DFT results

When monoclinic Cd3BeS2Te2 [#6] (ε_biax = -0.75% in the (001) plane) is calculated with PET-OMat-S (machine-learned potential), the volume is 27.3 Å³/atom.

We ran GGA-PBEsol on tetragonal InGa2 [#139] and found that its volume is 20.4 Å³/atom.

When tetragonal Zr2VSb [#123] is calculated with r²SCAN, the volume is 20.1 Å³/atom.

When HfTi2Al2N5 [R-3m] is calculated with BEEF-vdW, the volume is 9.7 Å³/atom.

When trigonal Ir2Pt7 [#162] is calculated with HISS, the volume is 14.7 Å³/atom.

When Rb2LiNiF6 [Fm-3m] (spins ferromagnetic) is calculated with GGA-PBEsol, the volume is 13.2 Å³/atom.

When tetragonal BaMgCu [#129] is calculated with PET-OMAD-S (machine-learned potential), the volume is 29.9 Å³/atom.

When monoclinic ordered Ta0.25Nb0.75As0.25P0.75 [#8] (ε_biax = -1.5% in the (001) plane) is calculated with PET-MAD-S 1.6 (machine-learned potential), the volume is 16.0 Å³/atom.

We ran HSE on tetragonal VMoNi8 [#83] (uniaxially strained by -0.8% along [100]) and found that its volume is 11.0 Å³/atom.

When 1T-PdSe2 is calculated with WC, the volume is 19.8 Å³/atom. In experiments on PdSe2 (Pbca), the volume is 21.20 Å³/atom (diffraction).

When Li3POSe3 [Cm] is calculated with GGA-PBEsol, the volume is 19.0 Å³/atom.

When trigonal InAl3NAs3 [#156] is calculated with GGA-PBEsol, the volume is 20.8 Å³/atom.